{"compound": "zinc-blende beryllium selenide", "system": "+0.75% uniaxial strain parallel to [111]", "method": "GW (G0W0@PBE)", "calculated E_g^dir [eV]": 5.735, "expt.": "unstrained BeSe (zincblende, F-43m): smallest direct gap = 5.5 eV (direct gap at zone centre)"}
{"compound": "zinc-blende carborundum", "system": "-2.4% (001) biaxial strain", "method": "GGA-PBEsol", "calculated E_g^dir [eV]": 4.451, "expt.": "unstrained SiC (cubic, F-43m): smallest direct gap = 6.0 eV (300 K)"}
{"compound": "CaZn2P2", "space_group": "P-3m1", "method": "revPBE", "calculated E_g^dir [eV]": 1.171}
{"compound": "zinc-blende BP", "space_group": "F-43m", "system": "+2% uniaxial strain along [111], other dimensions held", "method": "HSE06@PBE", "calculated E_g^dir [eV]": 3.980, "expt.": "BP (F-43m): smallest direct gap = 4.25 eV (film, photo- and electroreflectance)"}
{"compound": "B1 strontium monotelluride", "system": "external pressure of 0.5 GPa", "method": "GW (G0W0@PBE)", "calculated E_g^dir [eV]": 3.536, "expt.": "SrTe (Fm-3m) at ambient pressure: smallest direct gap = 3.6 eV (optical spectroscopy)"}
{"compound": "ScInN2", "space_group": "P-4m2", "system": "[001] axis strained by +2.4%, remaining dimensions unchanged", "method": "GW (G0W0@PBEsol)", "calculated E_g^dir [eV]": 2.636}
{"compound": "GaBPSb", "space_group": "P3m1", "system": "-1.5% uniaxial strain parallel to [0001]", "method": "AM05", "calculated E_g^dir [eV]": 0.827}
{"compound": "PbSb2O6", "space_group": "P-31m", "system": "at 3 GPa", "method": "HSE06", "calculated E_g^dir [eV]": 3.522}